Compound  Space group  Case  Theory  Remark  Result  experiment
B2 NiAl  -  -  PBE  -  density of states within about 0.2 eV of the Fermi energy 0.420 states/eV per atom; average Fermi velocity 7.331 10⁵ m/s; G_VRH 71.80 GPa; E_VRH 187.2 GPa; stiffness matrix element C11 204.8 GPa; stiffness matrix element C12 136.4 GPa  shear modulus = 71.5 GPa (polycrystal, 295 K), Young's modulus = 188 GPa (B2, polycrystal, 298 K, stoichiometric), C11 = 211.5 GPa (single crystal), C12 = 143 GPa (B2, single crystal, 298 K)
cubic AlN  No. 216  -  PET-OMAD-S (machine-learned potential)  -  empirical Vickers hardness estimate 17.32 GPa; longitudinal sound velocity vl (polycrystalline) 10.35 km s⁻¹; transverse acoustic velocity vT in polycrystalline form 5.948 km s⁻¹; θD from elastic constants 898.3 K  AlN (P63mc): Knoop hardness = 1230 kgf/mm², or 12.06 GPa (100 g load), longitudinal speed of sound = 11 km/s, transverse speed of sound = 6.27 km/s (ceramic, density 3.23 g/cm3), Debye temperature = 950 K
antifluorite Li2O  -  -  PBE  without LO-TO splitting  top zone-centre optical mode 520 cm^-1  highest zone-centre phonon = 520 cm⁻¹ (antifluorite, powder, Raman spectroscopy)
ordered Si0.5Ge0.25Sn0.25  No. 42  -1% uniaxial strain along [010]  PBEsol  -  transverse acoustic velocity vT in polycrystalline form 2.795 km s⁻¹; θD from elastic constants 317.0 K  -
YAg2Cd  No. 225  -  PBEsol  -  stiffness matrix element C44 35.77 GPa; isotropic Poisson ratio (VRH) 0.382; longitudinal sound velocity vl (polycrystalline) 3.674 km s⁻¹; transverse acoustic velocity vT in polycrystalline form 1.608 km s⁻¹; θD from elastic constants 198.4 K  -
ordered Mg0.5Zn0.5O  No. 123  +2.4% biaxial strain in the (001) plane, other dimensions held  PET-OMat-S (machine-learned potential)  -  E_strain 11.37 meV/atom; direction-averaged in-plane stress σip (positive for tension) 7.262 GPa  -
RuNiGe2  No. 123  -  PBEsol  -  volume 13.0 Å3/atom  -
AlB2-type ZrB2  No. 191  -  PBEsol  -  room-temperature resistivity 4.8 μΩ-cm  resistivity = 9.2 μΩ cm (hexagonal)
cubic KTaO3  -  -2.4% biaxial strain in the (001) plane  PBE0@PBE  -  calculated energy band gap 4.64 eV  unstrained KTaO3 (perovskite, Pm-3m): band gap = 3.6 eV
AuTa  No. 123  -  PBE+SOC  -  calculated energy band gap 0.00 eV  -
zinc-blende InP  F-43m  -3% uniaxial strain along [001]  GFN1-xTB (tight binding)  -  volume 26.5 Å3/atom  unstrained InP (F-43m): volume = 25.03 Å³/atom (diffraction)
CsRbPdC2  No. 156  -  PBEsol  -  mass density 4.261 g/cm^3; average nearest-neighbor distance ⟨dNN⟩ 2.187 Å; average bond length from Rb to its 12 closest atoms 3.561 Å; average bond length from Cs to its 12 closest atoms 3.571 Å  -
PtSb  No. 194  on the lattice of NiSb  PBEsol  -  density of states within about 0.2 eV of the Fermi energy 0.306 states/eV per atom; average Fermi velocity 9.300 10⁵ m/s; Drude ħω_p (rms average over x, y and z) 7.107 eV; ωp (basal plane) 7.188 eV; ħω_p,c 6.942 eV; directionally averaged resistivity–mean free path product 10.52 10⁻¹⁶ Ω m²  -
hcp Zr  -  -  PBE  -  stiffness matrix element C13 66.10 GPa; stiffness matrix element C33 165.5 GPa; stiffness matrix element C44 26.08 GPa; isotropic Poisson ratio (VRH) 0.340; longitudinal sound velocity vl (polycrystalline) 4.628 km s⁻¹; transverse acoustic velocity vT in polycrystalline form 2.279 km s⁻¹  C13 = 65.88 GPa (α (hcp), single crystal, 298 K, adiabatic), C33 = 166 GPa (hexagonal, single crystal, 298 K), C44 = 32 GPa (single crystal, ultrasonic), Poisson's ratio = 0.34 (polycrystal, 295 K), longitudinal speed of sound = 4.65 km/s (polycrystal, 293 K), transverse speed of sound = 2250 m/s (hexagonal, 298 K)
Mg2Pb  Fm-3m  -  SCAN  without LO-TO splitting  top zone-centre optical mode 208 cm^-1  -
rock salt CaS  -  at 1 GPa  AM05  -  calculated energy band gap 2.16 eV  CaS (Fm-3m) at ambient pressure: band gap = 4.41 eV
half-Heusler LiZnAs  No. 216  -  AM05  -  volume 17.0 Å3/atom  -
tetragonal YC2  -  -  LDA  -  volume 13.0 Å3/atom  volume = 13.95 Å³/atom (diffraction)
B2 TiRu  No. 221  -0.5% biaxial strain in the (001) plane  PBEsol  -  basal-plane resistivity due to electron-phonon scattering at 300 K 5.025 μΩ-cm; phonon-limited resistivity along the c axis at 300 K 5.053 μΩ-cm; electron-phonon coupling strength λ 0.140; mean free path of electrons at 300 K 34.39 nm  -
antifluorite Li2Te  Fm-3m  +1.2% uniaxial strain along [111]  GW (G0W0@PBE)  -  calculated Eg^dir 4.584 eV  -
cubic TiC  -  -  r2SCAN  -  electron-phonon coupling strength λ 0.207; mean free path of electrons at 300 K 23.22 nm  -
rock-salt CaTe  Fm-3m  at 1.5 GPa  rev-vdW-DF2  -  conduction-band effective mass 0.34 mₑ  -
O3-NaScO2  -  -  PBEsol  -  volume 11.6 Å3/atom  volume = 11.77 Å³/atom (diffraction)
Zr2HfCN2  No. 164  -  r2SCAN  -  ρλ along the c-axis 12.76 10⁻¹⁶ Ω m²  -